Q: What does DFT-PBEsol give for Mg4Bi2N [I4/mmm]?
A: The cell volume per atom is 20 Å^3/atom.

Task: estimate the HSE06+D3 result for AlBiSe [P21/m].
Answer: cell volume per atom 30 Å^3/atom

Task: estimate the DFT-PBEsol result for Nb12Cu3Pb [Fm-3].
Answer: cell volume per atom 17 Å^3/atom

Task: estimate the DFT-HSE06 result for MnRh3Ga2 [P2/m].
Answer: cell volume per atom 14 Å^3/atom

Q: What does DFT-PBEsol give for Hf4ZrC5 [I4/m]?
A: The cell volume per atom is 12 Å^3/atom.

Task: estimate the DFT-r2SCAN result for Ta4Rh [I4/m].
Answer: cell volume per atom 17 Å^3/atom

Q: What does PET-MAD-S 1.6 (machine-learned potential) give for Pb3SnS4 [P21/m]?
A: The cell volume per atom is 27 Å^3/atom.

Q: What does PET-OMAD-S (machine-learned potential) give for monoclinic HfO2 [P21/c]?
A: The cell volume per atom is 11 Å^3/atom.
Experimentally, it has a volume of 11.53 Å³/atom (diffraction).

Q: What does r2SCAN+rVV10 give for Mn8Si [I4/mmm]?
A: The cell volume per atom is 11 Å^3/atom.

Q: What does DFT-r2SCAN give for CaGaAsO [P63mc]?
A: The cell volume per atom is 19 Å^3/atom.

Q: What does SevenNet-0 (machine-learned potential) give for TiPd3Zn4 [P4/mmm]?
A: The cell volume per atom is 15 Å^3/atom.

Task: estimate the DFT-PBEsol result for Ge4Sn4SeS3Te4 [Pm].
Answer: cell volume per atom 25 Å^3/atom